Computed values

Crystal & Symmetry & Case & Method & Remark & Result & lab value \\
\hline
TiWGa6(010) surface & No. 12 & 5.7 Å thick film & DFT-PBE & - & surface energy per unit area 1.31 J m⁻² & - \\
RuNiGe2(100) surface & No. 4 & 9.5 Å thick film & DFT-r2SCAN & - & mean density of states in a window of roughly ±0.2 eV centred on EF 0.510 states/eV per atom & - \\
trigonal GeSb4Te7 & - & Ti substitutional on Sb (site 2 of 2), 1 out of 12 & rev-vdW-DF2 & - & calculated largest Eg near the Fermi energy 0.235 eV; calculated E_LUMO − E_HOMO 0.000 eV & GeSb4Te7 (amorphous): optical gap = 0.5 eV (film, optical transmission) \\
HfZrTiWSi8 & No. 3 & - & SCAN & - & calculated E_gap 0.00 eV & - \\
CdGeO3 & R-3c & (11-20) surface, 10.6 Å film & HSE06@PBE & doubtful: the cells may differ in a second way, such as a distortion that only some of them made, so their differences needn't come from the stated change & calculated direct gap Eg,dir 2.570 eV & - \\
Re2B & No. 140 & - & PET-OMAD-S (machine-learned potential) & - & heat of formation -0.18 eV atom⁻¹ & - \\
TiSi(010) surface & No. 65 & 6.3 Å thick film & vdW-DF-cx & doubtful: it includes the strain energy of another functional's geometry & surface energy per unit area 1.47 J m⁻² & - \\
Al4AsP3 & P-43m & - & DFT-PBEsol & - & bulk modulus B 83 GPa & - \\
KHgAs(11-20) surface & No. 194 & 9.0 Å thick film & HSEsol & - & calculated direct gap Eg,dir 1.405 eV & bulk KHgAs (P63/mmc): band gap = 0.14 eV (single crystal, thermal activation fit of resistivity) \\
InGaTe2 & R-3m & Zn substituting for Ga, 1 in 7 & DFT-PBEsol & - & substitution energy 0.00 eV & - \\
HfZrO4 & No. 7 & neutral Zr vacancy, supercell of 24 atoms & DFT-PBE & doubtful & total magnetic moment per cell 4 μ_B; maximum local spin moment 0.727 μ_B & - \\
In5PAs4(100) surface & No. 119 & 4.3 Å thick film & DFT-PBEsol & - & surface energy per unit area 0.48 J m⁻² & - \\
WMoO6 & No. 26 & nanosheet, N = 3 layers & HSE06@PBE & doubtful & ionization potential (IP) 9.88 eV & - \\
Y2TaNbO7N & P1 & far pair & DFT-PBEsol & - & total magnetic moment per cell 2 μ_B; maximum local spin moment 0.539 μ_B; energy of the pair relative to the two isolated defects -0.109 eV & - \\
ZrSn3Se8 & No. 164 & nanosheet, N = 2 layers & r²SCAN+D3(BJ) & - & directionally averaged hole effective mass (harmonic mean) 0.524 m_0 & - \\
MgCd3S2Se2 & Cm & (010) surface, 6.3 Å film & DFT-PBEsol & - & E_vac − E_CBM 3.98 eV & - \\
WP & I41md & (110) surface, 5.7 Å film & WC & doubtful: it includes the strain energy of another functional's geometry & surface energy per unit area 2.14 J m⁻² & - \\
Ta2VC3 & Immm & - & DFT-PBE & - & lattice parameter a 3.109 angstrom; b-axis lattice constant 4.401 angstrom; unit cell dimension c 9.303 angstrom; density ρ 11.71 g/cm3; mean nearest-neighbour distance 2.177 angstrom; smallest interatomic separation 2.169 angstrom & - \\
Pd(111) surface & - & 9.1 Å thick film & DFT-PBE & - & workfunction 5.28 eV & work function = 5.55 eV ((111) face) \\
Ni2GeSi(010) surface & No. 31 & 10.8 Å thick film & DFT-PBE & - & workfunction 4.66 eV & - \\
Na2Te & Fm-3m & (111) surface, 4.1 Å film & DFT-r2SCAN & doubtful: it includes the strain energy of another functional's geometry & surface energy per unit area 0.22 J m⁻² & - \\
Zr3TiPd4Sn4 & No. 215 & - & MACE-MPA-0 (machine-learned potential) & - & heat of formation -0.71 eV atom⁻¹ & - \\
Hg3Zn3Se3TeS2 & No. 157 & - & DFT-PBE & - & cell volume per atom 26.6 Å^3/atom & - \\
VAuZn2(110) surface & No. 123 & 7.7 Å thick film & PET-OMAD-S (machine-learned potential) & - & surface energy per unit area 1.55 J m⁻² & - \\